{"formula": "As1 Ga3 P1 Sb1", "sg": "Pm, monoclinic", "case": "substitutional Si on the Ga site (SiGa) (site 6 of 6), sublattice concentration 1/12", "xc": "SOGGA", "remark": "doubtful", "energy of substitution [eV]": 1.1}
{"formula": "wurtzite ZnS", "sg": "P6₃mc, hexagonal", "case": "substitutional Ni on the Zn site (NiZn), sublattice concentration 1/18", "xc": "LDA", "total spin moment per cell [Bohr magnetons]": 2, "maximum atom-resolved spin moment [Bohr magnetons]": 1.167}
{"formula": "Ag5 In4 Pd1 Sc2", "sg": "I4mm, tetragonal", "xc": "vdW-DF-cx", "remark": "doubtful: it includes the strain energy of another functional's geometry", "enthalpy of mixing ΔH_mix from the P4/mmm end members In₂ScPd₃ and In₂ScAg₃ [meV/atom]": -14.37}
{"formula": "L12 TaCo3", "sg": "Pm-3m", "case": "Cu substituting for Co, 1 in 24", "xc": "r2SCAN", "electronic DOS in a window of about ±0.4 eV centered on the Fermi energy [states/eV per atom]": 0.913}
{"formula": "Sr2OTe", "sg": "Cmcm", "case": "(110) surface, 12.2 Å film", "xc": "r²SCAN+D3(BJ)-ATM", "valence band maximum below the vacuum level [eV]": 4.5}
{"formula": "LaAu4Ag2", "sg": "I4/mmm", "xc": "PET-OMAD-S (machine-learned potential)", "average volume per atom [A^3/atom]": 20}
{"formula": "Al1 Ge2 La1 Ti1", "sg": "I4̄m2, tetragonal", "case": "neutral Al-on-La antisite (AlLa), calculated in a cell of 25 atoms", "xc": "r²SCAN+SOC", "electronic DOS in a window of about ±0.4 eV centered on the Fermi energy [states/eV per atom]": 0.633}
{"formula": "Ag3 Ga2 Sr1", "sg": "C2/m, monoclinic", "case": "(110)-oriented surface, 8.2 Å thick layer", "xc": "PBEsol", "surface formation energy [J m⁻²]": 1.0}
{"formula": "Y3GeC", "sg": "Cmcm", "case": "(100) surface, 5.5 Å film", "xc": "LDA", "remark": "doubtful: it includes the strain energy of another functional's geometry", "surface formation energy [J m⁻²]": 1.6}
{"formula": "MoCr8", "sg": "I4/mmm", "xc": "PBEsol", "lowest ω_opt(Γ) (< 0 if imaginary) [1/cm]": 164.4}
{"formula": "Co1 Mo1 Ni2 Si5", "sg": "I4̄m2, tetragonal", "case": "(100)-oriented surface, 7.5 Å thick layer", "xc": "r2SCAN", "electronic DOS in a window of about ±0.2 eV centered on the Fermi energy [states/eV per atom]": 0.472}
{"formula": "Al2 Mo1 W5", "sg": "P4̄m2, tetragonal", "xc": "PBEsol", "C33 [GPa]": 512.1, "C44 [GPa]": 123.0, "Poisson's ratio (Voigt–Reuss–Hill average)": 0.264, "speed of sound (longitudinal, polycrystalline) [km/s]": 5.596, "speed of sound (shear waves, polycrystal) [km/s]": 3.168, "θD from the mean sound velocity [K]": 423.9}
{"formula": "Ba1 Mn1 P2 Se8", "sg": "P3̄, trigonal", "case": "(101̄0)-oriented surface, 15.8 Å thick layer", "xc": "HSE06", "valence band maximum below the vacuum level [eV]": 6.2}
{"formula": "Al2 As3 Cd3 Ga1 Se3", "sg": "Cm, monoclinic", "xc": "PBEsol", "average volume per atom [A^3/atom]": 25}
{"formula": "Ag2CdGeSe3Te", "sg": "Cm", "case": "(010) surface, 4.2 Å film", "xc": "GAM", "theoretical band gap Eg [eV]": 1.7}
{"formula": "RbMoPO5Cl", "sg": "P4/nmm", "case": "(100) surface, 12.9 Å film", "xc": "SOGGA", "valence band maximum below the vacuum level [eV]": 5.0}
{"formula": "α-PbO2-type GeO2", "sg": "Pbcn", "case": "Be substituting for Ge, 1 in 16", "xc": "r2SCAN", "lattice constant a [Å]": 4.278, "b [Å]": 5.353, "unit-cell parameter c [Å]": 4.763, "average distance from the dopant site to its 6 nearest neighbors [Å]": 1.909, "ΔV_atom/V_atom [%]": -0.405}
{"formula": "Ca1 P1 Zn1", "sg": "C2/m, monoclinic", "xc": "HSEsol", "theoretical band gap Eg [eV]": 1.1}
{"formula": "LaAu2ZnGa2", "sg": "P-3m1", "case": "(11-20) surface, 6.6 Å film", "xc": "HSE06", "theoretical band gap Eg [eV]": 0.0}
{"formula": "B3 Ca4 O10 Sm1", "sg": "Cm, monoclinic", "xc": "HSE06", "remark": "doubtful", "theoretical largest gap near EF [eV]": 4.552}
{"formula": "Ge2 P1 Sc6 Te3", "sg": "C2/m, monoclinic", "case": "(010)-oriented surface, 17.7 Å thick layer", "xc": "PBEsol", "surface formation energy [J m⁻²]": 1.3}
{"formula": "alpha-Zn₃V₂O₈", "case": "substitutional Ag on the vanadium site (Ag(V)), sublattice concentration 1/4", "xc": "r2SCAN", "theoretical largest gap near EF [eV]": 1.738, "theoretical E_gap (HOMO-LUMO) [eV]": 0.000, "expt.": "undoped Zn3V2O8 (Cmce): band gap 2.96 eV (powder, UV-vis absorption edge with integrating sphere)"}
{"formula": "Ag1 Ni2 S4 V1", "sg": "P4̄2m, tetragonal", "case": "substitutional Cd on the vanadium site (Cd(V)), sublattice concentration 1/4", "xc": "r2SCAN", "energy of substitution [eV]": 4.4}
{"formula": "Al1 In1 Sc1", "sg": "P6̄m2, hexagonal", "case": "neutral In-on-Sc antisite (InSc), 36-atom supercell, referenced to the pure elements", "xc": "TM", "remark": "doubtful: it includes the strain energy of another functional's geometry", "energy of formation [eV]": 1.9}